K4NaCuSb2 (space group R-3m) / GGA-PBEsol / effective mass of electrons: 0.17 m_0
monoclinic NbSi4W (space group C2/m, #12), (100) surface plane, t_film = 16.0 Å / GGA-PBE / workfunction: 4.37 eV
TaNbS2Se2 (space group C2/m), sheet, 1 layer / DFT-LDA / electronic density of states near the Fermi level (within about 0.2 eV): 0.543 states/eV per atom
trigonal CrPtTe2 (space group P-3m1, #164) / GGA-PBE / cell volume per atom: 22.7 A^3/atom
SiO2 (space group C2221) / non-SCC DFTB (tight binding) / cell volume per atom: 13.9 A^3/atom; vs measured: volume 15.08 Å³/atom (diffraction)
alpha-ZrSi (space group Pnma), (001) surface, 7.9 Å film / WC / workfunction: 3.93 eV
triclinic NbO15Ta5 (space group P1, #1) / r²SCAN / crystal density: 7.652 g/cc / mean nearest-neighbour (NN) spacing: 1.930 Å / cell length a: 6.975 Å / b: 7.152 Å / unit cell dimension c: 7.228 Å / mean bond length at the Ta site for 5-fold coordination: 1.973 Å
cubic CdTe4Zn3 (space group P-43m, #215) / GGA-PBEsol / highest Γ-point phonon frequency of the simulation cell: 178.5 1/cm / mixing energy relative to CdTe and ZnTe in the F-43m structure: 9.354 meV/atom
monoclinic Al4As5Ga (space group Cm, #8), (010) surface plane, t_film = 8.0 Å / GGA-PBE / calculated Eg^dir: 1.444 eV
gamma-Fe2SiO4 (space group Fd-3m), Al substituting for Si, 1 in 4 / DFT-LDA / cell length a: 8.106 Å / mean dopant-site bond length (CN = 4): 1.767 Å / relative change in volume per atom: 0.960 %
α-iron, (001) surface plane, t_film = 5.7 Å / GGA-PBE / workfunction: 3.96 eV; vs measured: work function 4.67 eV ((001) face)
tetragonal CdKSb (space group P4/nmm, #129), (100) surface plane, t_film = 4.8 Å / r²SCAN / mean nearest-neighbour (NN) spacing: 3.053 Å / slab thickness d between the centres of the outermost atoms: 2.912 Å / minimum nearest-neighbour distance: 2.837 Å
HfPd2, (110)-oriented film, roughly 10 angstroms thick / GGA-PBE / workfunction: 4.28 eV
Heusler LiAg2Sn (space group Fm-3m), (110) surface, 4.6 Å film / PET-OMat-S (machine-learned potential) / surface energy per unit area: 0.56 J m⁻²
cubic CsI (cesium iodide) (space group Fm-3m, #225), (001) surface plane, t_film = 3.8 Å / DFT-LDA / E_vac − E_CBM: 0.71 eV; vs measured: CsI (Pm-3m): electron affinity 0.1 eV
wurtzite gallium phosphide, (11-20) surface plane, t_film = 3.8 Å / GGA-PBEsol / surface energy per unit area: 0.66 J m⁻²; vs measured: GaP (F-43m): surface energy 2.6 J/m² (single crystal, (100) face, indentation bend fracture)